DFT results

## 6H-BaRuO3, Ti substituting for Ru (Ti_Ru) (site 2 of 2), site fraction 1/6
MACE-MPA-0 (machine-learned potential) results
energy of substitution: -6.7 eV

## Hf4RhIn (P4/mmm)
OFR2 results
N(E) within ~0.2 eV of EF: 0.662 states/eV per atom

## TiMoGe4 (C2/m), neutral Mo vacancy (V_Mo), vs. pure elements, 36 atoms/cell
optB86b-vdW results
remark: doubtful: it includes the strain energy of another functional's geometry
energy of formation: 2.7 eV

## ZrP2O6F2 (P-3m1), two-dimensional structure, thickness 1 layer
rev-vdW-DF2 results
EA: 3.9 eV

## Ta2BSe2 (R-3m), two-dimensional structure, N = 2 layers
r2SCAN+D3(BJ) results
average nearest-neighbor distance: 2.418 Å
thickness between the outermost atoms: 14.90 Å
average interlayer spacing: 9.003 Å

## Cd3Hg2Te5 (100) (Imm2), 9.2 Å thick layer
r2SCAN+D3(BJ) results
valence band maximum below the vacuum level: 5.4 eV

## NaBiHf2O6 (R3), neutral O vacancy (V_O) (2-fold site), vs. pure elements, 40 atoms/cell
DFT-PBEsol results
energy of formation: 5.2 eV

## CsRbH2Cl4 (I422)
DFT-HSE06 results
cell length a: 7.313 Å
lattice parameter c: 8.806 Å
calculated density: 2.554 g cm⁻³
average nearest-neighbor distance: 2.052 Å
minimum atomic pair distance r_min: 1.553 Å

## La4PtNi2Pd (Pmm2)
DFT-r2SCAN results
K0: 69 GPa

## MnSe (I-4m2), Fe substituting for Mn, 1 in 16
DFT-PBEsol results
energy of substitution: 0.8 eV

## Sc5Ir6Sn (C2/m), Ti substituting for Sc (Ti_Sc) (site 2 of 3), site fraction 1/10
rev-vdW-DF2 results
remark: doubtful: it includes the strain energy of another functional's geometry
energy of substitution: 0.6 eV

## Ti2Zn5Si (Pbam)
DFT-r2SCAN results
calculated energy gap: 0.0 eV

## powellite (CaMoO4), W substituting for Ca (W_Ca), site fraction 1/4
DFT-HSE06 results
remark: doubtful: the moment doesn't fit the electron count, so bands are partly filled on this k-mesh
calculated maximum bandgap in the neighbourhood of the Fermi energy: 1.783 eV
calculated gap between the highest occupied and lowest unoccupied levels: 0.000 eV
cell spin magnetic moment: 1 μB
largest single-site spin moment (m_max): 0.823 μB
experimental value: undoped CaMoO4 (tetragonal scheelite, I41/a): band gap = 4.5 eV (single crystal, optical absorption)

## Hf2TiSSe5 (P3m1), neutral Hf vacancy (V_Hf) (next to 3 S and 3 Se), vs. pure elements, 36 atoms/cell
HSE06+D3(BJ) results
remark: doubtful: it includes the strain energy of another functional's geometry
energy of formation: 7.2 eV

## SrPd2In (10-10) (P6_3/mmc), 7.9 Å thick layer
DFT-r2SCAN results
average nearest-neighbor distance: 2.781 Å
slab thickness between the outermost nuclei: 6.089 Å
minimum atomic pair distance r_min: 2.671 Å

## RbScS2 (R-3m), (11-20) surface, 5.7 Å film
DFT-HSE06 results
surface energy σ: 0.6 J/m^2

## LaPdGa (P-6m2)
DFT-PBEsol results
formation energy: -0.8 eV/atom

## Au6AgIn2 (100) (P4_2/mnm), 8.9 Å thick layer
DFT-PBEsol results
vacuum work function: 4.5 eV

## CaPb3Cu4As4F4 (I4mm)
DFT-HSE06 results
N(E) within ~0.4 eV of EF: 0.278 states/eV per atom
excess enthalpy over a mechanical mixture of P4/nmm CaCuAsF and P4/nmm PbCuAsF: -2.613 meV/atom

## GaAl3P2As2 (R3m)
DFT-r2SCAN results
cell length a: 3.940 Å
lattice parameter c: 38.62 Å

## Ba2Au (I4_1/amd)
HISS results
N(E) within ~0.4 eV of EF: 0.718 states/eV per atom

## In6ReO12 (R-3), neutral O vacancy (3-fold site), 38-atom cell, from the pure elements
r2SCAN+rVV10 results
remark: doubtful: it includes the strain energy of another functional's geometry
energy of formation: 3.8 eV

## V2CS2 (P-3m1), sheet, 3 layers
r2SCAN+D3(BJ) results
cleaving energy: 0.5 J/m^2

## TaWMo5 (I4mm), neutral antisite Ta on the Mo sublattice (Ta_Mo) (site 5 of 5), 35-atom supercell
DFT-r2SCAN results
maximum displacement of a host atom from its unrelaxed position: 0.025 Å

## Ca4Mg3 (R-3)
PET-MAD-S 1.6 (machine-learned potential) results
V/N: 33 Å³/atom

## Fe3GaSi2 (P6/mmm)
PBEsol+DMFT results
largest long-lived d-shell local moment in the paramagnetic state: 0.959 μB
largest instantaneous d-shell magnetic moment: 1.874 μB
effective mass enhancement: 2.548

## Mg6Rh2Pd (P-3m1), Sn substituting for Mg (next to 3 Mg, 1 Pd and 3 Rh), 1 in 24
DFT-PBEsol results
N(E) within ~0.4 eV of EF: 0.358 states/eV per atom

## CaF2 (311) (Fm-3m), 8.2 Å thick layer
HISS results
EA: 1.1 eV

## L12 Pd3Cu
DFT-r2SCAN results
remark: doubtful
average band velocity magnitude at EF: 3.432 10⁵ m/s

## GaAl4P2As3 (11-20) (R3m), 7.9 Å thick layer
r2SCAN+SOC results
surface energy σ: 0.9 J/m^2

## YNbO4 (I41/amd)
LAK results
remark: doubtful: it includes the strain energy of another functional's geometry
formation energy: -3.3 eV/atom

## antifluorite Mg2C, Co substituting for Mg (Co_Mg), site fraction 1/32
DFT-r2SCAN results
cell spin magnetic moment: 3 μB
largest single-site spin moment (m_max): 2.258 μB